DFT results

SnSiO4 (space group P21), +1.2% uniaxial strain along [100]
functional: MACE-MPA-0 (machine-learned potential)
volume per atom: 15.9 Å^3/atom

BiLi3 (space group P63/mmc), -2.4% strain along [0001], no Poisson relaxation
functional: PBE
mean nearest-neighbour distance: 2.729 angstrom
shortest bond length from Li to its first coordination sphere: 2.694 angstrom
distance from Li to its farthest first-shell neighbor: 3.126 angstrom

beta-Si3N4, (0001)-plane biaxial strain: +1%
functional: GFN1-xTB (tight binding)
volume per atom: 11.5 Å^3/atom
experiment: unstrained Si3N4 (P63/m): volume = 10.39 Å³/atom (200 K, diffraction)

AlIn2AsSb2 (space group Imm2), (001)-plane biaxial strain: -1.5%
functional: SevenNet-0 (machine-learned potential)
remark: without LO-TO splitting
highest Γ-point phonon frequency: 302 cm⁻¹

CdMnCl4, two-dimensional structure
functional: PBE
electron affinity χ: 4.30 eV

Cu (space group Fm-3m), at 6 GPa
functional: PBE
mean density of states in a window of roughly ±0.2 eV centred on EF: 0.291 states/eV per atom
average electron speed at the Fermi level: 11.01 10⁵ m/s
Drude plasma energy ħω_p averaged over directions: 9.230 eV
orientation-averaged ρλ product: 6.392 10⁻¹⁶ Ω m²
experiment: Cu (Fm-3m) at ambient pressure: plasma energy = 8.8 eV (Drude fit to optical data)

In3AlN4 (space group Pm)
functional: r2SCAN
volume per atom: 14.2 Å^3/atom

CaCsH3 (space group Pm-3m), (111)-plane biaxial strain: -1%
functional: r2SCAN+D4
electron effective mass m*: 0.46 m_e

tetragonal GaAgS2
functional: PBEsol
remark: without LO-TO splitting
highest Γ-point phonon frequency: 350 cm⁻¹
experiment: highest zone-centre phonon = 368.3 cm⁻¹ (E(TO) mode)

Sn2Y3Ca3 (space group Pmmm)
functional: revPBE
remark: doubtful: it includes the strain energy of another functional's geometry
formation energy per atom: -0.32 eV atom⁻¹

bcc Fe (space group Im-3m), -1% biaxial strain in the (001) plane
functional: EAM (force field)
volume per atom: 11.7 Å^3/atom
experiment: unstrained Fe (Im-3m): volume = 11.64 Å³/atom (10 K, diffraction)

GeSe, two-dimensional structure
functional: PBE
remark: doubtful
electron affinity χ: 3.31 eV

NbAlO4 (space group P-4m2), at 20 GPa
functional: PBE
(V − V0)/V0: -8.880 %

PtRuBe2 (space group P4/mmm)
functional: PBE
volume per atom: 10.9 Å^3/atom

MgCs2AsI (space group Ima2)
functional: PET-OMat-S (machine-learned potential)
formation energy per atom: -0.85 eV atom⁻¹

CuPt-ordered InP0.5As0.5 (space group R3m)
functional: PBEsol
volume per atom: 26.6 Å^3/atom

RePtNiGa (space group F-43m), on the lattice of MnPtNiGa
functional: PBE
magnetic moment: 0.00 μB per atom

Sc2SeTe2, two-dimensional structure
functional: PBEsol
remark: doubtful
electron affinity χ: 4.72 eV

CdSe, two-dimensional structure
functional: PW91
calculated bandgap energy: 0.58 eV

NaSi2N3 (space group Cmc21), uniaxial [010] strain of -2.4%
functional: PET-OMAD-S (machine-learned potential)
volume per atom: 10.5 Å^3/atom
experiment: unstrained NaSi2N3 (Cmc21): volume = 10.59 Å³/atom (293 K, diffraction)

BiZn2CaSb (space group Pmmm)
functional: PBEsol
mean density of states in a window of roughly ±0.2 eV centred on EF: 0.398 states/eV per atom

zinc-blende GaP (space group F-43m), at 3 GPa
functional: LDA
calculated minimum direct band gap: 2.155 eV
experiment: GaP (F-43m) at ambient pressure: smallest direct gap = 2.76 eV (300 K)

Ni2TeO (space group P4/mmm)
functional: PBE
remark: not the ground state
magnetic moment: 0.26 μB per atom

TiSiO4 (space group P-421m)
functional: MACE-MPA-0 (machine-learned potential)
B0: 249 GPa